Computed values

At the GGA-PBEsol level, the (110) surface of FeCoNi (space group I4mm) (5.2 Å film) shows a calculated band-gap energy of 0.0 eV.
According to PBE0@PBE, a (11-20) slab of MgSiN2 (magnesium silicon nitride) (space group P3m1) (film thickness 9.3 Å) has a calculated band-gap energy of 3.7 eV. In experiments on bulk MgSiN2 (Pna21), the band gap is 5.6 eV (X-ray emission and absorption).
According to PBE+D3, MgCdZnS3 (space group Cmc2_1) has a calculated band-gap energy of 1.9 eV.
According to GGA-PBE, a L11 PtCu(11-20) slab (space group R-3m) (film thickness 6.8 Å) has a calculated band-gap energy of 0.0 eV.
According to r2SCAN+D3(BJ), h-BN-type magnesia has a calculated band-gap energy of 3.9 eV. Experiment gives MgO (rocksalt, Fm-3m) a band gap of 7.77 eV (300 K).
According to GGA-PBEsol, the (11-20) surface of MgZnO2 (space group P-6m2) (7.0 Å film) has a calculated band-gap energy of 1.3 eV. As measured, MgZnO2 (alloy, P63mc) has a band gap of 4.5 eV (film).
According to GGA-PBE, a ZrTiSi4(010) slab (space group Amm2) (film thickness 9.0 Å) has a calculated band-gap energy of 0.0 eV.
At the PBE+D3(BJ) level, 4H-SnS2 (space group P63mc) shows a calculated band-gap energy of 1.1 eV. Experiment gives it a band gap of 2.22 eV (4-layer polytype, optical absorption).
According to HSE06@PBE, a sheet of alpha-germanium monoselenide (space group Pnma) (number of layers: 1) has a calculated band-gap energy of 1.5 eV. Experimentally, GeSe (Pnma) has a band gap of 1.26 eV (nanostructure, 4 layers, diffuse reflectance).
According to HSE, an orthorhombic perovskite sodium tantalum oxide(001) slab (space group Pnma) (film thickness 8.2 Å) has a calculated band-gap energy of 3.8 eV. Experimentally, bulk NaTaO3 (Pnma) has a band gap of 3.91 eV.
At the HSE06@PBE level, NaNbO3 (sodium niobium oxide) (space group R3c) shows a calculated band-gap energy of 4.6 eV. Measurements on NaNbO3 (Pbcm) find a band gap of 3.4 eV (photoconductivity).
According to PBE0@PBE, a sheet of InGaSe2 (space group P3m1) (number of layers: 1) has a calculated band-gap energy of 3.0 eV.